Computed values

When Hf₁₁VO₂₄ (space group Pmm2, no. 25) is calculated with PBE (remark: doubtful), the enthalpy of formation is -3.30 eV atom⁻¹.
When Ca₄GeBr₄ (space group P-43m, no. 215) is calculated with PBE+D3(BJ), the enthalpy of formation is -1.44 eV atom⁻¹.
When VPtS₂Se₂ (space group P-3m1, no. 164) is calculated with revPBE (remark: doubtful: it includes the strain energy of another functional's geometry), the enthalpy of formation is -0.39 eV atom⁻¹.
When Si₃C₅ (space group P-43m, no. 215) is calculated with PBEsol, the enthalpy of formation is 0.16 eV atom⁻¹.
We ran PBE on half-Heusler ScAuSn (space group F-43m, no. 216) and found that its enthalpy of formation is -0.78 eV atom⁻¹.
We ran r²SCAN on TiCo₄Ni₃Si₄ (space group Pm, no. 6) (remark: doubtful: it includes the strain energy of another functional's geometry) and found that its enthalpy of formation is -0.39 eV atom⁻¹.
When K₂Co₂P₂O₉ (space group P-1, no. 2) is calculated with PBE+U, the enthalpy of formation is -2.25 eV atom⁻¹.
We ran r²SCAN+D3(BJ) on AlB3As4 (space group Imm2) and found that its enthalpy of formation is 0.43 eV atom⁻¹.
We ran PBE+D3(BJ) on MgZn₅O₆ (space group P3m1, no. 156) and found that its enthalpy of formation is -1.62 eV atom⁻¹.
We ran WC on CoMoSi₄ (space group Cmmm, no. 65) and found that its enthalpy of formation is -0.25 eV atom⁻¹.
When W3MoSe8 (space group Pmm2) is calculated with rev-vdW-DF2, the enthalpy of formation is -0.58 eV atom⁻¹.
We ran r²SCAN on AlSb (space group F-43m) (remark: doubtful: it includes the strain energy of another functional's geometry) and found that its enthalpy of formation is -0.26 eV atom⁻¹. Measurements on it find a formation enthalpy of -50.4 kJ/mol.
When TiZr₂O₆ (space group Immm, no. 71) is calculated with r²SCAN, the enthalpy of formation is -3.44 eV atom⁻¹.
We ran PBE on cobalt monosilicide (space group F-43m, no. 216) (remark: doubtful: it includes the strain energy of another functional's geometry) and found that its enthalpy of formation is 0.39 eV atom⁻¹. Experiment gives CoSi (FeSi type, P213) a formation enthalpy of -24 kcal/mol.
When Rh₄CoAl₃ (space group P3m1, no. 156) is calculated with r²SCAN (remark: doubtful: it includes the strain energy of another functional's geometry), the enthalpy of formation is -0.50 eV atom⁻¹.
When Fe2CoNi (space group Pmma) is calculated with PBEsol, the enthalpy of formation is 0.01 eV atom⁻¹.
When RuCo₃Si₄ (space group R3, no. 146) is calculated with TPSS (remark: doubtful: it includes the strain energy of another functional's geometry), the enthalpy of formation is -0.64 eV atom⁻¹.
When ordered Sn₀.₂₅Si₀.₇₅O₂ (space group Immm, no. 71) is calculated with PBE (remark: doubtful: it includes the strain energy of another functional's geometry), the enthalpy of formation is -2.16 eV atom⁻¹.
When Sn5Ge3Si4 (space group P3m1) is calculated with MACE-MPA-0 (machine-learned potential), the enthalpy of formation is 0.12 eV atom⁻¹.
When iron vanadate (space group Cmmm, no. 65) is calculated with LDA, the enthalpy of formation is -2.30 eV atom⁻¹. In the lab, FeVO4 (P-1) shows a formation enthalpy of -277.72 kcal/mol (298 K).
We ran PBE on PdInSn (space group P3m1, no. 156) and found that its enthalpy of formation is -0.27 eV atom⁻¹.
We ran LDA on FeIrPt₂ (space group Fm-3m, no. 225) (remark: doubtful: it includes the strain energy of another functional's geometry) and found that its enthalpy of formation is 0.32 eV atom⁻¹.
We ran RPBE on TiO (space group P-62m) (remark: doubtful: it includes the strain energy of another functional's geometry) and found that its enthalpy of formation is -2.33 eV atom⁻¹. Experiment gives TiO (cubic, Fm-3m) a formation enthalpy of -519.7 kJ/mol (298 K).
When InCoO3 (space group P63/mmc) is calculated with PBEsol (remark: doubtful: it includes the strain energy of another functional's geometry), the enthalpy of formation is -1.23 eV atom⁻¹.
We ran PBE on LuNi₃Al₉ (space group R32, no. 155) and found that its enthalpy of formation is -0.51 eV atom⁻¹.
When Ge2Ga2S5 (space group P-3m1) is calculated with revTPSS (remark: doubtful: it includes the strain energy of another functional's geometry), the enthalpy of formation is -0.41 eV atom⁻¹.
We ran SevenNet-0 (machine-learned potential) on W7Re (space group C2/m) and found that its enthalpy of formation is -0.03 eV atom⁻¹.
We ran PBE on La2TiGaS6 (space group Fm-3m) (remark: doubtful: it includes the strain energy of another functional's geometry) and found that its enthalpy of formation is -1.32 eV atom⁻¹.
When ZrTaSi₄ (space group F222, no. 22) is calculated with PBE, the enthalpy of formation is -0.52 eV atom⁻¹.
When ordered NaCl₀.₅Br₀.₅ (space group P4/mmm, no. 123) is calculated with LDA, the enthalpy of formation is -1.80 eV atom⁻¹.
When zinc gallium selenide (space group Ama2, no. 40) is calculated with PET-OMat-S (machine-learned potential), the enthalpy of formation is -0.63 eV atom⁻¹.
When HfNbN2 (space group C2/m) is calculated with r²SCAN, the enthalpy of formation is -1.66 eV atom⁻¹.